Calculated properties

At the DFT-HSE06 level, rock salt CdS [Fm-3m] shows a V/N of 20.3 Å3/atom. As measured, CdS (F-43m) has a volume of 24.81 Å³/atom (diffraction). According to DFT (LDA), Mg$_{6}$AgSn [P4/mmm] has a V/N of 20.7 Å3/atom. According to DFT-HSE06, MgAg2GeSSe3 [Cm] has a V/N of 25.2 Å3/atom. At the DFT-HSE06 level, SnPb3S3Se [R3m] shows a V/N of 26.8 Å3/atom. At the DFT-r2SCAN level, Nb4TiMo3 [P4/mmm] shows a V/N of 16.9 Å3/atom. According to DFT-PBEsol, inverse Heusler Fe$_{2}$CoSi [F-43m] (-0.75% biaxial strain in the (001) plane) has a V/N of 10.5 Å3/atom. According to DFT (LDA), 3C-BaOsO$_{3}$ (at 16 GPa) has a V/N of 11.7 Å3/atom. According to DFT-HSE06, Au$_{3}$Ga [Pm-3m] has a V/N of 17.2 Å3/atom.